We ran r2SCANh on defect chalcopyrite HgIn2Se4 and found that its calculated Eg^dir is 1.56 eV. Measurements on it find a band gap of 1.45 eV. When KSb5S8 (Pc) is calculated with optB86b-vdW, the calculated Eg^dir is 1.43 eV. As measured, it has an optical gap of 1.82 eV (crystalline). We ran r2SCANh on Ba1 F4 Mn1 (Cmc21) and found that its calculated Eg^dir is 4.65 eV. We ran DD-r2SCANH on forsterite (Mg2SiO4) (structure relaxed at the r²SCAN level) and found that its calculated Eg^dir is 8.98 eV. Experimentally, it has a band gap of 8.7 eV (forsterite, 300 K, normal-incidence specular reflectance). When A-type Pr2O3 (P-3m1) is calculated with r2SCAN+D4 (remark: 4f levels left out), the calculated Eg^dir is 4.50 eV. We ran LAK on O4 P1 Tm1 (I41/amd) (remark: 4f levels left out) and found that its calculated Eg^dir is 6.95 eV. When CsCuZrS3 (Cmcm) is calculated with optB86b-vdW, the calculated Eg^dir is 0.64 eV. Experimentally, it has a band gap of 1.42 eV (diffuse reflectance). When cassiterite (SnO2) (structure relaxed at the r²SCAN level) is calculated with DFT-HSE06, the calculated Eg^dir is 2.84 eV. Measurements on SnO2 (P42/mnm) find a band gap of 3.7 eV (rutile, 0 K).